DFT results

crystal	space group	system	method	remark	result	experiment
La$_2$Ge$_2$S$_3$OCl$_2$	No. 6	-	HSE06	-	calculated minimum direct band gap 1.976 eV; orientationally averaged effective hole mass (harmonic average) 1.692 m₀	-
CuIn$_3$Sb$_2$Te$_2$	No. 115	-	PBEsol	-	lowest zone-center optical phonon frequency (negative if imaginary) 33.07 cm⁻¹	-
MgAgAs-type TiPtGe	-	+3% biaxial strain in the (110) plane	DSH+SOC	-	calculated bandgap 1.07 eV	-
Rb$_6$H$_4$IBr	No. 12	-	PBEsol	-	static dielectric constant κ 7.9	-
SrNiAlGe$_2$	No. 107	-	r²SCAN	-	ΔH$_f$ -0.44 eV/atom	-
ZrVSb	No. 139	-	HSEsol+SOC	-	lowest zone-center optical phonon frequency (negative if imaginary) 97.17 cm⁻¹	-
NaCaTeI	No. 160	-	mTASK	-	CBM effective mass 0.63 m₀	-
K$_2$CaH$_3$F	No. 71	-	LDA	-	CBM effective mass 0.74 m₀	-
HfPdAgAl	F-43m	at 20 GPa	r²SCAN	without LO-TO splitting	highest phonon wavenumber at q = 0 (without LO–TO splitting) 282 cm⁻¹	-
LaNi$_2$P$_2$	No. 139	+2% biaxial strain in the (001) plane, other dimensions held	r²SCAN	-	phonon-limited basal-plane resistivity at 300 K 65.37 uOhm cm; 300 K lattice-scattering resistivity along c 37.63 uOhm cm; λ 0.831; electronic mean free path at T = 300 K 4.035 nm	unstrained LaNi2P2 (I4/mmm): resistivity = 152 μΩ cm (polycrystal, 300 K, four-probe ac)
Cd$_3$HgSeTe$_3$	No. 160	-	r²SCAN	-	ΔH$_f$ -0.50 eV/atom	-
Y$_2$ZnIn	No. 225	+1.5% biaxial strain in the (110) plane, other dimensions held	HSE06	-	lowest zone-center optical phonon frequency (negative if imaginary) 104.7 cm⁻¹	-
CaSr$_2$As$_2$	No. 164	-	PBEsol	-	Debye temperature (elastic) 218.2 K	-
MgMnPd$_4$Au$_2$N$_2$	No. 139	-	r²SCAN	not the ground state	lowest zone-center optical phonon frequency (negative if imaginary) 61.70 cm⁻¹	-
BaSr3Mg2Sb2As2	Cm	-	MACE-MPA-0 (machine-learned potential)	-	volume 32.8 Å³/atom	-
Sn$_5$S$_2$SeTe$_2$	No. 12	-	HSE06	-	volume 27.9 Å³/atom	-